## wurtzite GaN (space group P63mc), -0.75% biaxial strain in the (0001) plane
GFN1-xTB (tight binding) results
volume: 12.8 Å^3/atom
lab value: unstrained GaN (P63mc): volume = 11.52 Å³/atom (diffraction)

## S (space group P3221)
rev-vdW-DF2 results
volume: 23.3 Å^3/atom
lab value: S (Fddd): volume = 26.15 Å³/atom (293 K, diffraction)

## Ag4WO4 (space group I4/mmm, No. 139)
MACE-MPA-0 (machine-learned potential) results
volume: 15.0 Å^3/atom

## WOTe (space group P-6m2, No. 187)
rev-vdW-DF2 results
volume: 17.4 Å^3/atom

## Li2CoNiO4 (space group I-4m2, No. 119)
DFT (PBEsol) results
volume: 8.0 Å^3/atom

## Zr5CuPb3 (space group P63/mcm), -0.5% biaxial strain in the (10-10) plane
EAM (force field) results
volume: 26.8 Å^3/atom

## α-RhBi2, -3% (001) biaxial strain
DFT (r2SCAN) results
volume: 24.0 Å^3/atom
lab value: unstrained RhBi2 (P21/c): volume = 24.14 Å³/atom (diffraction)

## NaCl-type zinc sulfide
PBE+D3(BJ) results
volume: 16.0 Å^3/atom
lab value: ZnS (8-layer polytype, P63mc): volume = 19.71 Å³/atom (diffraction)

## Nb3AsP2 (space group C2, No. 5)
DFT (r2SCAN) results
volume: 16.5 Å^3/atom

## In2Ga2P3As (space group R3m), +1% uniaxial strain along [0001]
DFT (r2SCAN) results
volume: 23.7 Å^3/atom

## InAl7N8 (space group Cm)
MACE-MPA-0 (machine-learned potential) results
volume: 11.3 Å^3/atom

## selenium (space group C2/m, No. 12), at p = 1.5 GPa
DFT (PBEsol) results
volume: 21.4 Å^3/atom
lab value: Se (P21/c) at ambient pressure: volume = 29.25 Å³/atom (150 K, diffraction)

## TbNiAu2Cu8 (space group P6_3/mmc, No. 194)
DFT (PBE) results
volume: 14.2 Å^3/atom

## stannite-type Cu2HgSnSe4
SevenNet-l3i5 (machine-learned potential) results
volume: 25.6 Å^3/atom
lab value: volume = 24.25 Å³/atom (diffraction)

## ordered In2S1.5Te1.5 (space group Cm, No. 8), -3% (100) biaxial strain
MACE-MPA-0+D3(BJ) (machine-learned potential) results
volume: 25.6 Å^3/atom

## rock-salt rubidium fluoride (space group Fm-3m, No. 225)
PET-OMat-S (machine-learned potential) results
volume: 23.6 Å^3/atom
lab value: volume = 22.43 Å³/atom (diffraction)

## Ag2CoAl (space group P3m1, No. 156)
DFT (PBEsol) results
volume: 14.6 Å^3/atom

## Bi5AsSe3Te3 (space group P3m1, No. 156)
PBE+D3(BJ) results
volume: 29.8 Å^3/atom

## HgSiBi2 (space group P3m1, No. 156), at p = 4.5 GPa
DFT (PBE) results
volume: 32.5 Å^3/atom

## α-silicon nitride (space group P31c, No. 159)
MACE-MPA-0 (machine-learned potential) results
volume: 10.6 Å^3/atom
lab value: volume = 10.49 Å³/atom (diffraction)

## NaAgSe (space group Pmmm, No. 47), at p = 15 GPa
PBEsol+D3(BJ) results
volume: 20.4 Å^3/atom

## CaPd2Ge2 (space group I4/mmm, No. 139)
MACE-MPA-0 (machine-learned potential) results
volume: 19.2 Å^3/atom

## cubic barium titanate (space group Pm-3m, No. 221)
DFT (r2SCAN) results
volume: 12.8 Å^3/atom
lab value: volume = 13.61 Å³/atom (diffraction)

## WVO4 (space group P-421m)
DFT (PBE) results
volume: 10.6 Å^3/atom

## montroydite (mercuric oxide)
r²SCAN+D3(BJ) results
volume: 16.2 Å^3/atom
lab value: volume = 16.07 Å³/atom (diffraction)

## sodium bismuth sulfide (space group P4/mmm, No. 123), at p = 2 GPa
DFT (PBEsol) results
volume: 21.7 Å^3/atom

## HfSiO4 (space group F-43m)
PBE+U results
volume: 23.6 Å^3/atom
lab value: HfSiO4 (I41/amd): volume = 10.73 Å³/atom (diffraction)

## PtNiGa2 (space group P4/mmm, No. 123)
DFT (PBEsol) results
volume: 13.3 Å^3/atom

## ordered CdS0.5Se0.5 (space group P3m1, No. 156), at p = 0.5 GPa
DFT (r2SCAN) results
volume: 26.9 Å^3/atom

## ordered Cd0.5Hg0.5Te (space group P3m1, No. 156)
Stillinger-Weber (force field) results
volume: 33.8 Å^3/atom

## YScAlN3 (space group P2/c, No. 13), at p = 10 GPa
PET-MAD-S 1.6+D3(BJ) (machine-learned potential) results
volume: 10.8 Å^3/atom

## La2FeAlO6 (space group Fm-3m, No. 225)
PBEsol+U results
remark: doubtful
volume: 11.2 Å^3/atom